Simulation summary

WGe<sub>2</sub> [I4/mmm, no. 139] by DFT-r2SCAN => density ρ 12.10 g/cc, mean NN distance 2.667 angstrom, average distance between Ge and its 10 nearest neighbours 2.723 angstrom; vs lab value: density 12.1 g/cm³ (MoSi2 type, X-ray density, Ge-rich limit of homogeneity range, X-ray powder diffraction)
chalcopyrite CuInTe<sub>2</sub> by DFT-r2SCAN => density ρ 5.936 g/cc, mean NN distance 2.646 angstrom, cell length a 6.233 angstrom, c lattice constant 12.49 angstrom, average distance from the Te site to its 4 nearest neighbors 2.706 angstrom; vs lab value: density 6.1 g/cm³ (chalcopyrite), a = 6.179, c = 12.36 Å
HfWTi<sub>2</sub>Si<sub>4</sub> [Pm, no. 6] by DFT-r2SCAN => density ρ 7.900 g/cc, mean NN distance 2.485 angstrom, cell length a 5.002 angstrom, unit cell dimension b 3.696 angstrom, c lattice constant 6.486 angstrom, β (conventional cell) 91.17 deg
Ba2Se2S [P-1] by DFT-PBEsol => density ρ 4.882 g/cc, mean NN distance 2.774 angstrom, cell length a 4.625 angstrom, unit cell dimension b 5.390 angstrom, c lattice constant 6.614 angstrom, nearest-neighbor distance averaged over Se atoms 2.581 angstrom
WIn<sub>2</sub>BiO<sub>8</sub> [Cmmm, no. 65] by DFT-r2SCAN => density ρ 7.990 g/cc, mean NN distance 2.010 angstrom, cell length a 6.786 angstrom, unit cell dimension b 6.958 angstrom, c lattice constant 6.606 angstrom, average distance from the Bi site to its 6 nearest neighbors 2.229 angstrom
CrCu<sub>5</sub> [Cmmm, no. 65] by DFT-PBEsol (remark: not the ground state) => density ρ 8.671 g/cc, mean NN distance 2.527 angstrom, cell length a 3.657 angstrom, unit cell dimension b 10.75 angstrom, c lattice constant 3.603 angstrom, average distance from the Cu site to its 12 nearest neighbors 2.554 angstrom
Ca<sub>2</sub>CdSnN [P4/mmm, no. 123] by DFT-r2SCAN => density ρ 4.993 g/cc, mean NN distance 2.561 angstrom, cell length a 4.840 angstrom, c lattice constant 4.618 angstrom, average distance from the Cd site to its 2 nearest neighbors 2.309 angstrom
RbMgSbI<sub>6</sub> [P312, no. 149] by DFT-r2SCAN => density ρ 3.954 g/cc, mean NN distance 3.031 angstrom, cell length a 7.683 angstrom, c lattice constant 8.158 angstrom, average distance from the I site to its 2 nearest neighbors 2.989 angstrom
Ba<sub>2</sub>AgAu [P3m1, no. 156] by DFT-r2SCAN => density ρ 5.510 g/cc, mean NN distance 3.022 angstrom, cell length a 4.785 angstrom, c lattice constant 8.808 angstrom, average distance from the Ag site to its 3 nearest neighbors 2.895 angstrom
Ti<sub>3</sub>RhPt<sub>2</sub> [P4/mmm, no. 123] by DFT-PBEsol => density ρ 11.90 g/cc, mean NN distance 2.711 angstrom, cell length a 2.822 angstrom, c lattice constant 11.16 angstrom, average distance from the Ti site to its 12 nearest neighbors 2.759 angstrom
MgMn<sub>3</sub>STe<sub>3</sub> [Amm2, no. 38] by DFT-r2SCAN (remark: not the ground state) => density ρ 4.213 g/cc, mean NN distance 2.618 angstrom, cell length a 4.379 angstrom, unit cell dimension b 8.785 angstrom, c lattice constant 12.38 angstrom, average distance from the Mn site to its 4 nearest neighbors 2.675 angstrom
AuGeAs [P3m1, no. 156] by DFT-r2SCAN => density ρ 9.955 g/cc, mean NN distance 2.636 angstrom, cell length a 3.750 angstrom, c lattice constant 4.718 angstrom, average distance from the Ge site to its 6 nearest neighbors 2.649 angstrom
Ba3SnO [Imma] by DFT-r2SCAN => density ρ 5.546 g/cc, mean NN distance 2.926 angstrom, cell length a 7.731 angstrom, unit cell dimension b 10.94 angstrom, c lattice constant 7.745 angstrom, average distance from the Sn site to its 5 nearest neighbors 3.745 angstrom; vs lab value: a = 7.676, b = 10.856, c = 7.676 Å (single crystal, 100 K, single-crystal XRD, on the paper's own axes)
ordered Zn<sub>0.75</sub>Cd<sub>0.25</sub>Sb<sub>2</sub> [P1, no. 1] by DFT-HSE06 => density ρ 5.447 g/cc, mean NN distance 2.682 angstrom, cell length a 6.021 angstrom, unit cell dimension b 6.022 angstrom, c lattice constant 10.79 angstrom, average distance between Zn and its 4 nearest neighbours 2.684 angstrom
Rb<sub>2</sub>TeBr<sub>4</sub>I<sub>2</sub> [C2/m, no. 12] by DFT-r2SCAN => density ρ 4.091 g/cc, mean NN distance 2.975 angstrom, cell length a 13.78 angstrom, unit cell dimension b 7.829 angstrom, c lattice constant 7.987 angstrom, β (conventional cell) 124.8 deg
BaCd2Pb3S6 [C2/m] by DFT-r2SCAN => density ρ 6.370 g/cc, mean NN distance 2.804 angstrom, cell length a 7.266 angstrom, unit cell dimension b 12.34 angstrom, c lattice constant 7.256 angstrom, β (conventional cell) 109.6 deg
Cu<sub>2</sub>SiO<sub>3</sub> [Cmc2<sub>1</sub>, no. 36] by DFT-PBEsol => density ρ 4.327 g/cc, mean NN distance 1.707 angstrom, unit cell dimension b 6.337 angstrom, c lattice constant 5.239 angstrom, average distance from the O site to its 4 nearest neighbors 2.043 angstrom
In<sub>3</sub>GaSb<sub>2</sub>As<sub>2</sub> [P3m1, no. 156] by DFT-r2SCAN => density ρ 5.517 g/cc, mean NN distance 2.652 angstrom, cell length a 4.395 angstrom, c lattice constant 14.53 angstrom, average distance from the Sb site to its 4 nearest neighbors 2.782 angstrom
hexagonal close-packed Zn, starting from the Cmcm structure by DFT-r2SCAN => density ρ 7.562 g/cc, mean NN distance 2.619 angstrom, cell length a 2.619 angstrom, c lattice constant 4.834 angstrom, shortest Zn–X distance (X any atom) 2.619 angstrom; vs lab value: density 7.14 g/cm³ (distorted hcp, 298 K), a = 2.7, c = 5 Å (hexagonal)
ordered In<sub>0.5</sub>Ga<sub>0.5</sub>Se [C2/c, no. 15] by DFT-PBEsol => density ρ 5.772 g/cc, mean NN distance 2.613 angstrom, cell length a 10.10 angstrom, unit cell dimension b 7.932 angstrom, c lattice constant 6.271 angstrom, β (conventional cell) 128.4 deg
C<sub>2</sub>Si<sub>3</sub> [C2/m, no. 12] by DFT-r2SCAN => density ρ 2.958 g/cc, mean NN distance 1.801 angstrom, cell length a 16.71 angstrom, unit cell dimension b 3.160 angstrom, c lattice constant 4.790 angstrom, β (conventional cell) 105.9 deg
L12 Ni<sub>3</sub>Fe, (001) biaxial strain, ε = +1.2% by DFT-r2SCAN => density ρ 8.782 g/cc, mean NN distance 2.483 angstrom, shortest Ni nearest-neighbour distance 2.483 angstrom, distance from nickel to the furthest atom in its first coordination sphere 2.515 angstrom, strain component in the direction normal to (001) -1.316 %
LiMgAuSe<sub>2</sub> [Pccm, no. 49] by DFT-r2SCAN => density ρ 5.657 g/cc, mean NN distance 2.530 angstrom, cell length a 5.403 angstrom, unit cell dimension b 6.267 angstrom, c lattice constant 6.695 angstrom, average distance from the Li site to its 12 nearest neighbors 3.222 angstrom
α-PbF<sub>2</sub> [Pnma, no. 62] by DFT-r2SCAN => density ρ 8.548 g/cc, mean NN distance 2.440 angstrom, cell length a 6.407 angstrom, unit cell dimension b 3.879 angstrom, c lattice constant 7.666 angstrom, shortest Pb–X distance (X any atom) 2.435 angstrom; vs lab value: density 8.24 g/cm³ (α, orthorhombic), a = 6.427, b = 3.891, c = 7.636 Å (diffraction, on the paper's own axes)
SrCu<sub>4</sub>Sb<sub>2</sub> [R-3m, no. 166] by DFT-r2SCAN => density ρ 7.151 g/cc, mean NN distance 2.700 angstrom, cell length a 4.345 angstrom, c lattice constant 24.94 angstrom, average distance from the Sb site to its 10 nearest neighbors 2.893 angstrom
Zr<sub>6</sub>N [P-31m, no. 162] by DFT-r2SCAN => density ρ 6.429 g/cc, mean NN distance 2.257 angstrom, cell length a 5.684 angstrom, c lattice constant 5.182 angstrom, mean distance between the Zr site and its first-shell neighbors 2.257 angstrom
InGa3Sb4Se4 [Cm] by r²SCAN+D3(BJ) => density ρ 5.142 g/cc, mean NN distance 2.546 angstrom, cell length a 12.84 angstrom, unit cell dimension b 7.895 angstrom, c lattice constant 8.402 angstrom, β (conventional cell) 121.3 deg
GaAsO3 [R3m] by DFT-HSE06 => density ρ 5.095 g/cc, mean NN distance 1.824 angstrom, cell length a 5.455 angstrom, c lattice constant 7.308 angstrom, average distance from the Ga site to its 6 nearest neighbors 2.036 angstrom
TiNi<sub>2</sub>Al<sub>9</sub> [P-1, no. 2] by DFT-PBEsol => density ρ 3.880 g/cc, mean NN distance 2.597 angstrom, cell length a 5.491 angstrom, unit cell dimension b 5.914 angstrom, c lattice constant 6.217 angstrom, average distance between Ni and its 12 nearest neighbours 2.704 angstrom
GaScInN3 [Imm2] by DFT-HSE06 => density ρ 6.739 g/cc, mean NN distance 2.165 angstrom, cell length a 3.145 angstrom, unit cell dimension b 4.540 angstrom, c lattice constant 9.372 angstrom, average distance from the Ga site to its 6 nearest neighbors 2.186 angstrom
RbTaSI4 [C2] by r²SCAN+D3(BJ) => density ρ 5.118 g/cc, mean NN distance 2.743 angstrom, cell length a 13.95 angstrom, unit cell dimension b 4.875 angstrom, c lattice constant 8.071 angstrom, β (conventional cell) 107.5 deg
BaMgHg<sub>2</sub>Al<sub>2</sub> [P-3m1, no. 164] by DFT-r2SCAN => density ρ 6.838 g/cc, mean NN distance 2.902 angstrom, cell length a 4.625 angstrom, c lattice constant 8.084 angstrom, average distance from the Hg site to its 7 nearest neighbors 2.913 angstrom